Computed values

Nb4Ir4Ga2BiSb [I-4] by HSEsol => volume 18.6 Å³ per atom
BSb [P42/mnm] by MACE-MPA-0+D3(BJ) (machine-learned potential) => lowest optical phonon at the zone centre (negative if imaginary) 29.88 cm⁻¹
Cr7Ir [I4/mmm] by AM05 (remark: doubtful) => magnetic moment 0.30 μB per atom
BeCd3STe3 [R3m] by r2SCAN => electron effective mass 0.15 electron masses
PbSi2 [P2/m] by WC => density of states within about 0.4 eV of the Fermi level 0.188 states/eV per atom
Y3GaAl2N6 [P3m1] by SCAN+rVV10 => formation energy -1.36 eV per atom
Zr4VCr3Ge4 [C2/m] by r2SCAN (remark: doubtful: the cell and its end members may not have kept one structure) => energy of mixing from ZrVGe and ZrCrGe in the I4/mmm structure -121.0 meV/atom
m-LaNbO4, -1.6% uniaxial strain along [001] by PBEsol => calculated smallest direct gap 3.769 eV; vs measured: unstrained LaNbO4 (monoclinic fergusonite, C2/c): band gap = 4.35 eV (powder, UV-vis diffuse reflectance)
Ag2CaSrCl6 [R3] by MACE-MPA-0 (machine-learned potential) => lowest optical phonon at the zone centre (negative if imaginary) 37.62 cm⁻¹
Ru4NiPdAl4 [Amm2], -1.5% uniaxial strain along [001] by MACE-MPA-0 (machine-learned potential) => volume 13.5 Å³ per atom
CsRb2At3 [P-3m1] by r2SCAN => volume 57.1 Å³ per atom
hexagonal MoTe2 by HSE03 => calculated band gap 1.05 eV; vs measured: band gap = 0.88 eV (2H, 300 K, infrared measurement at ambient conditions)
GeZr3O8 [I-42m] by HSE06+BSE => binding energy of the lowest direct exciton 0.562 eV, energy of the lowest bright exciton 5.498 eV, refractive index at 589 nm with excitons 2.236
SrCu2O3 [Pmmn], -1% uniaxial strain along [001] by PBEsol => longest distance from Sr to its first shell of neighbours 2.612 Å, mean transverse strain 0.089 %
SnGe2Si5 [P-42m], +2% uniaxial strain along [001] by r2SCAN => lattice constant a 5.608 Å, lattice constant c 5.743 Å, density 3.718 g/cm³, mean distance to the nearest neighbour 2.422 Å, shortest distance from Sn to its first shell of neighbours 2.543 Å, longest distance from Sn to its first shell of neighbours 2.543 Å
NiMnCr4Se8 [F-43m] by r2SCAN (remark: doubtful) => density 5.479 g/cm³, mean distance to the nearest neighbour 2.455 Å, lattice constant a 10.49 Å, mean distance from the Ni site to its 4 nearest neighbours 2.385 Å
vacancy-ordered double perovskite Cs2ZrBr6 by PET-OMAD-S (machine-learned potential) => volume 34.9 Å³ per atom
hexagonal InFeO3 [P63/mmc], at 3 GPa by LDA (remark: not the ground state) => density of states within about 0.2 eV of the Fermi level 0.721 states/eV per atom, spin polarisation near the Fermi level -72.53 %, largest spin moment on one atom 2.385 μB
Cu2AlGaO4 [P-3m1], 1 + 1 superlattice by TASK => electron effective mass 0.60 electron masses
SrAu2Si2 [I4/mmm], on the lattice of SrCu2Si2 by HSE12s => calculated band gap 0.00 eV
ZrNb2N3 [P4/nmm] by r2SCAN+SOC => formation energy -1.39 eV per atom
Y2Mn2IrRuGe4 [C222] by PET-OMat-S (machine-learned potential) => shear modulus (Hill average) 57.43 GPa, Young's modulus (Hill average) 149.1 GPa, highest zone-centre vibration of the computed cell 288.1 cm⁻¹, energy of mixing from YMnRuGe2 and YMnIrGe2 in the I-4m2 structure -3.212 meV/atom, Poisson's ratio (Hill average) 0.298, longitudinal speed of sound in a polycrystal 4.924 km/s
Mg3Y [Pm-3m] by rMS-RPBEl => volume 26.1 Å³ per atom
LaSc2F3At6 [Cm] by HSE06+D3(BJ) => calculated band gap 2.16 eV
In3Al2As5 [R3m] by GFN1-xTB (tight binding) => volume 24.9 Å³ per atom
TiNbVBi [I4/mmm] by HSE06 => calculated band gap 0.00 eV
Zr3Te [Pm-3n] by SCAN+rVV10 => volume 21.7 Å³ per atom
CaPdGeSi2 [I4mm] by PET-OMat-S (machine-learned potential) => lowest optical phonon at the zone centre (negative if imaginary) 93.80 cm⁻¹
Fr2CdH4 [I4/mmm] by SOGGA => volume 19.8 Å³ per atom
Gd2ScInO [P4/mmm] by BEEF-vdW (remark: not the ground state) => density of states within about 0.2 eV of the Fermi level 1.087 states/eV per atom, spin polarisation near the Fermi level -33.72 %, largest spin moment on one atom 6.785 μB
WNi8 [I4/mmm] by PBEsol => density of states within about 0.2 eV of the Fermi level 1.216 states/eV per atom, shear modulus (Hill average) 103.4 GPa, Young's modulus (Hill average) 272.4 GPa, elastic constant C11 420.2 GPa, elastic constant C12 116.4 GPa, elastic constant C13 208.2 GPa
RbVTe3 [C2221], on the lattice of CsVTe3 by TM => calculated band gap 0.00 eV